First-principles data

r2SCAN+U predicts that LiNiNbO4 (P4_122, no. 91) has a mean atomic volume of 11 Å^3/atom. r2SCAN+rVV10 predicts that α-MgSO4 has a mean atomic volume of 11 Å^3/atom. Measurements on it find a volume of 11.03 Å³/atom (300 K, diffraction). r2SCAN predicts that Cr3Al2B2 (Cmmm, no. 65) has a G of 134 GPa and an elastic modulus of 314 GPa. r2SCAN+rVV10 predicts that Nb4CuSi (P4/mcc, no. 124) has a G of 96 GPa and an elastic modulus of 248 GPa.